[r²SCAN] Y6Te2S3 (space group C2/m, #12): magnetic moment = 0.00 μB per atom
[r²SCAN] LaCoSb2 (space group P4/nmm, #129): theoretical band gap = 0.00 eV
[r²SCAN] VRu4Ga3 (space group I4/mmm): volume = 13.4 Å³ per atom
[r²SCAN] BeCdSi2As4 (space group I-4, #82), (100) surface: semilocal electron affinity = 3.73 eV, semilocal ionisation energy = 5.17 eV
[RPBE] NdZnAsO (space group P4/nmm), (102) surface: adsorption energy of O by RPBE = 0.43 eV, adsorption energy of CO by RPBE = -0.22 eV, adsorption energy of O less that of CO by RPBE = 0.65 eV
[r²SCAN] Pd5Al3 (space group I4/mmm), (101) surface: work function = 4.61 eV
[r²SCAN] WBe3 (space group R-3m, #166): bulk modulus = 201 GPa
[r²SCAN+U] CdV2O4 (space group I41/a): largest atomic moment = 1.54 μB, magnetisation = 0.00 T, lead of parallel spins over the best other order = -1 meV per magnetic atom; vs experiment: CdV2O4 (I41/amd): ordered moment 1.19 μB (powder, for V)
[HSE06] Ti7Ta(CO3)16 (space group P-1): theoretical band gap = 0.00 eV
[r²SCAN+rVV10] VSe2 (space group P63/mmc), no spin: shear modulus = 28.6 GPa, Young's modulus = 70.8 GPa
[r²SCAN+rVV10] silver bismuth tungstate (space group C2/m, #12), (11-1) surface: semilocal ionisation energy = 6.55 eV, semilocal electron affinity = 3.64 eV
[r²SCAN] Ti6Sn2N (space group P-3m1, #164) (remark: the magnetic order is undecided): largest atomic moment = 0.23 μB, magnetisation = 0.00 T, size of the spin polarisation at Fermi level = 0.00 %, lead of parallel spins over the best other order = -3 meV per magnetic atom